[r2SCAN+rVV10] PdPtSe2O6 in P-1, -3% uniaxial strain along [001]: longest distance from Pd to its first shell of neighbours = 2.020 Å
[PBEsol] ordered Ta0.5Nb0.5Zn3 in P4/mmm, tetragonal (remark: without LO-TO splitting): top optical phonon = 248 cm⁻¹
[MACE-MPA-0 (machine-learned potential)] Cd6SSeTe4 in P3m1, trigonal: shear modulus (Hill average) = 12.11 GPa, Young's modulus (Hill average) = 32.62 GPa, elastic constant C11 = 52.49 GPa, elastic constant C12 = 29.83 GPa, elastic constant C13 = 23.06 GPa, elastic constant C33 = 63.13 GPa
[HSE06] AlP in P63/mmc: energy of formation = -0.42 eV per atom [lab value: AlP (F-43m): formation enthalpy -166.5 kJ/mol, or -0.8628 eV/atom (single crystal, 298 K)]
[r2SCAN] iron tin lead oxide FeSnPb2O6 in R-3, rhombohedral, R-3 atomic arrangement with 100% mixed pairs: net moment = 0.40 μB per atom
[r2SCAN] Zr-Hg-Al compound Zr2HgAl in P4/mmm, tetragonal: density of states within about 0.2 eV of the Fermi level = 0.694 states/eV per atom, mean Fermi velocity = 4.229 10⁵ m/s, shear modulus (Hill average) = 45.78 GPa, Young's modulus (Hill average) = 120.5 GPa, elastic constant C11 = 145.4 GPa, elastic constant C12 = 88.52 GPa
[HISS] Mn-Ir-Ni-Al compound MnIrNiAl in Pmmm, orthorhombic (remark: doubtful: it relaxed to a cell whose proportions differ from the given one's by over 8%): volume = 13.2 Å³ per atom
[N12] antiperovskite SnBa3O in Pm-3m, cubic, under 4 GPa: volume = 29.1 Å³ per atom [lab value: SnBa3O (Pm-3m) at ambient pressure: volume 32.34 Å³/atom (diffraction)]